Simulation summary

GGA-PBEsol gives Cu2GeS3 in Imm2, orthorhombic (uniaxially strained by +1.2% along [001]) an average volume per atom of 18.0 Å^3/atom.
GAM predicts that Mo4CoSi in I422, tetragonal has an average volume per atom of 14.1 Å^3/atom.
GGA-PBEsol predicts that In3AlP2Sb2 in P3m1, trigonal has an average volume per atom of 28.5 Å^3/atom.
r2SCAN+rVV10 gives Ru4NiAu in P4/mmm, tetragonal an average volume per atom of 13.7 Å^3/atom.
r2SCAN+D3(BJ) gives V2Se in P4/nmm, tetragonal an average volume per atom of 15.5 Å^3/atom.
r2SCAN+D3(BJ)-ATM gives La6As3P in Cm an average volume per atom of 33.1 Å^3/atom.
PET-OMat-S (machine-learned potential) predicts that Ca4MgTe5 in Immm (-1% biaxial strain in the (001) plane) has an average volume per atom of 31.1 Å^3/atom.
In experiments on Pd (Fm-3m), the volume is 14.71 Å³/atom (diffraction). GFN1-xTB (tight binding) gives dhcp Pd an average volume per atom of 15.9 Å^3/atom.
MS0 gives TaW2Mo in C2/m an average volume per atom of 16.0 Å^3/atom.
HSEsol gives ZrRhNiCu in Pmmm an average volume per atom of 13.6 Å^3/atom.
When unstrained InP (F-43m) is measured, the volume is 25.41 Å³/atom (diffraction). r2SCAN-L predicts that rock-salt InP (uniaxially strained by -2.25% along [111]) has an average volume per atom of 20.7 Å^3/atom.
AM05 gives CdHgZn2Se4 in P3m1, trigonal an average volume per atom of 25.7 Å^3/atom.
BEEF-vdW predicts that Sn3Si2C3 in Fmm2, orthorhombic has an average volume per atom of 18.4 Å^3/atom.
HSE predicts that ZrTa2Si2 in P4/mbm has an average volume per atom of 16.4 Å^3/atom.
r²SCAN gives TiF4 in Fdd2, orthorhombic an average volume per atom of 12.6 Å^3/atom.
LDA gives NbTi in Cmmm, orthorhombic an average volume per atom of 16.4 Å^3/atom.